DFT results

Q: What does GFN1-xTB (tight binding) give for Ga2 In1 N3 in I-4m2, tetragonal (+3% uniaxial strain along [001], other dimensions held)?
A: The E_strained − E_unstrained is 5.083 meV per atom and the longitudinal stress in uniaxial tension (+) or compression (−) is 3.760 GPa.

Task: estimate the PET-OMat-S (machine-learned potential) result for Ag5 Au1 Hf6 in Cmm2, orthorhombic.
Answer: volume 19.6 Å^3/atom

Task: estimate the r2SCAN-L result for Al2 Cu1 Ru3 in P3m1, trigonal.
Answer: near-Fermi-level density of states (DOS, window half-width ≈ 0.2 eV) 0.913 states/eV per atom

Q: What does r2SCAN+D3(BJ)-ATM give for ZrTiHf2O8 in C222?
A: The volume is 13.4 Å^3/atom.

Task: estimate the TM result for Cl3 K2 Na1 in I4/mmm, tetragonal.
Answer: calculated min. direct gap 5.012 eV

Task: estimate the DFT-PBEsol result for CdHg2Zn2S5 in R3m.
Answer: E_f -0.51 eV/atom

Task: estimate the DFT-r2SCAN result for La2YFeRu2Si6 in C2.
Answer: E_f -0.69 eV/atom

Task: estimate the DFT-PBEsol result for HfPt in P4/nmm.
Answer: volume 18.4 Å^3/atom
Measurements on HfPt (Pm-3m) find a volume of 16.85 Å³/atom (diffraction).

Task: estimate the vdW-DF-cx result for fcc iridium.
Answer: volume 14.2 Å^3/atom
Measurements on Ir (Fm-3m) find a volume of 14.15 Å³/atom (diffraction).

Q: What does DFT-r2SCAN give for Cd1 Cl6 Ge1 K2 in R3, rhombohedral (remark: without LO-TO splitting)?
A: The highest-frequency Γ mode without LO–TO splitting is 268 1/cm.

Q: What does PET-OMat-S (machine-learned potential) give for Fe1 Ta5 in P4/mmm, tetragonal?
A: The single-crystal elastic constant C44 is 53.93 GPa, the Poisson's ratio from the Hill-averaged bulk and shear moduli is 0.377, the polycrystalline longitudinal sound velocity is 4.101 km s⁻¹, the vt (polycrystal) is 1.821 km s⁻¹ and the θD from elastic constants is 238.0 K.

Task: estimate the DFT-r2SCAN result for Cu1 Gd1 O2 in P63/mmc, hexagonal (-2% biaxial strain in the (0001) plane).
Answer: magnetic moment 1.75 Bohr magnetons per atom

Q: What does TPSS give for Pt3 Ta4 in P6/mmm, hexagonal?
A: The E_f is -0.46 eV/atom.

Task: estimate the DFT-PBEsol result for BaCu2GeS3Se in P1 (+2% biaxial strain in the (100) plane).
Answer: E_strained − E_unstrained 4.540 meV per atom and average in-plane stress (tensile positive) 1.596 GPa

Task: estimate the DFT-HSE06 result for SrCaPt3Zn in R3m.
Answer: single-crystal elastic constant C33 185.5 GPa, single-crystal elastic constant C44 31.20 GPa, Poisson's ratio from the Hill-averaged bulk and shear moduli 0.309, polycrystalline longitudinal sound velocity 3.913 km s⁻¹, vt (polycrystal) 2.057 km s⁻¹ and θD from elastic constants 255.5 K

Task: estimate the r2SCAN0 result for Au2 Ba1 Se4 Sn1 in I222, orthorhombic.
Answer: calculated VBM–CBM gap 2.30 eV